DFT results

Ti₂NbPt (space group Fm-3m)
functional: PBEsol
bulk modulus: 188 GPa

Cu₂MnPtS₄ (space group I-42m)
functional: MACE-MPA-0 (machine-learned potential)
bulk modulus: 69 GPa

Sc₅Y₂N₇ (space group R-3m)
functional: PET-MAD-S 1.6 (machine-learned potential)
bulk modulus: 174 GPa

ordered Ru₂Sb₀.₅P₀.₅ (space group P4mm)
functional: PET-OMat-S (machine-learned potential)
bulk modulus: 191 GPa

CdPbSTe (space group R3m)
functional: PET-OMat-S (machine-learned potential)
bulk modulus: 34 GPa

GeO2 (space group C2/m), on the lattice of TiO2
functional: PBE
bulk modulus: 57 GPa
measured: unstrained GeO2 (rutile, P42/mnm): bulk modulus = 265 GPa

Co10NiCu (space group P3m1)
functional: EAM (force field)
bulk modulus: 178 GPa

Ge₂ScInS₅ (space group P3m1)
functional: r²SCAN+rVV10
bulk modulus: 32 GPa

Sc₂GaAlO₆ (space group P-6m2)
functional: PBEsol
bulk modulus: 201 GPa

TaSi₃CGe₃ (space group Cm)
functional: GFN1-xTB (tight binding)
bulk modulus: 84 GPa

Ga2AlP3 (space group Imm2)
functional: MACE-MPA-0 (machine-learned potential)
bulk modulus: 85 GPa

WVN₂ (space group P-3m1)
functional: SevenNet-0 (machine-learned potential)
bulk modulus: 374 GPa

V₂MnSi (space group Fm-3m)
functional: MACE-MPA-0 (machine-learned potential)
bulk modulus: 177 GPa

Ga₄PAsSb₂ (space group P3m1)
functional: PBEsol
bulk modulus: 60 GPa

Na₂PdC₂ (space group P-3m1)
functional: PET-OMat-S+D3(BJ) (machine-learned potential)
bulk modulus: 48 GPa

HfTaGe₂ (space group P4/mmm)
functional: LDA
bulk modulus: 154 GPa

cubic BaSnO₃
functional: PBEsol
bulk modulus: 150 GPa
measured: bulk modulus = 145.87 GPa (ceramic, 298 K, 95% dense, derived from measured E and G)

trigonal Te (space group P3121)
functional: PBE+D3(BJ)
bulk modulus: 36 GPa
measured: bulk modulus = 23 GPa (298 K, isothermal)

In4As3Sb (space group P3m1)
functional: PBE
bulk modulus: 44 GPa

θ-TaN (space group P-6m2)
functional: PBE
bulk modulus: 338 GPa
measured: bulk modulus = 369 GPa (powder, synchrotron XRD in a diamond anvil cell to 41 GPa)

zinc-blende CuO
functional: SevenNet-0 (machine-learned potential)
bulk modulus: 128 GPa

wurtzite Si₀.₅Ge₀.₅
functional: PBE
bulk modulus: 71 GPa

GaAl5P3As3 (space group P3m1)
functional: GFN1-xTB (tight binding)
bulk modulus: 67 GPa

NiO (space group Fm-3m)
functional: PBE+U
remark: not the ground state
bulk modulus: 182 GPa
measured: bulk modulus = 205 GPa (bunsenite, single crystal, 298 K, adiabatic)

Cd₂HgSe₃ (space group P3m1)
functional: r2SCAN
bulk modulus: 51 GPa

Rb₂AgInBr₆ (space group Fm-3m)
functional: PBEsol
bulk modulus: 29 GPa

AuBeSb (space group P63mc)
functional: PBEsol
bulk modulus: 72 GPa

Y₂GaAl₃N₆ (space group P3m1)
functional: LDA
bulk modulus: 220 GPa

cubic double perovskite Sr₂GaSbO₆
functional: PET-OMat-S (machine-learned potential)
bulk modulus: 146 GPa

cubic perovskite RbCaF₃
functional: LDA
bulk modulus: 64 GPa
measured: bulk modulus = 50 GPa (295 K, high-pressure neutron powder diffraction)

AuZn₄Al₅ (space group Cm)
functional: PET-OMat-S (machine-learned potential)
bulk modulus: 68 GPa

ordered Sn₀.₅Ge₀.₂₅Si₀.₂₅ (space group Pmm2)
functional: PET-MAD-S 1.6 (machine-learned potential)
bulk modulus: 54 GPa